Zr5Ge3 (P63/mcm, hexagonal) | revPBE | net magnetization: 0.0 μB/atom
gallium(III) phosphide (GaP) | r2SCAN (remark: of the electrons alone, at long wavelengths) | index of refraction (n): 3.06 | Δn: 0.000; vs observed: refractive index = 3.37 (sphalerite)
antifluorite diberyllium carbide | B3LYP | B_0: 208 GPa
B2 ScIr | RPBE | volume: 17 Å³/atom; vs observed: volume = 16.48 Å³/atom (diffraction)
Yb2Ni12P7 (P-6, hexagonal) | r2SCAN+D4 | volume: 12 Å³/atom; vs observed: volume = 12.36 Å³/atom (diffraction)
1T-TiTe2 (P-3m1) | rev-vdW-DF2 | volume: 27 Å³/atom; vs observed: volume = 26.76 Å³/atom (diffraction)
rocksalt sodium fluoride | AM05 | cell length a: 4.683 angstrom; vs observed: a = 4.64 Å (341 K, diffraction)
dilead trioxide (Pb2O3) (P21/c, monoclinic) | revPBE+D3 | volume: 16 Å³/atom; vs observed: volume = 15.28 Å³/atom (diffraction)
β-potassium tetrahydroborate | LDA | volume: 11 Å³/atom; vs observed: volume = 12.01 Å³/atom (diffraction)
tetragonal CsAuI3 perovskite, structure relaxed with r2SCAN+rVV10 | DD-RSH-CAM (remark: without spin–orbit coupling, which may invert its bands) | calculated bandgap: 0.8 eV; vs observed: band gap = 1.31 eV
disodium trititanate (Na2Ti3O7) (P21/m, monoclinic) | PBE0 | formation energy from the elements: -2.9 eV atom⁻¹; vs observed: formation enthalpy = -850 kcal/mol, or -3.072 eV/atom (298 K)
galena (lead sulphide) | r2SCAN | cell length a: 5.974 angstrom; vs observed: a = 5.936 Å (cubic, 299 K)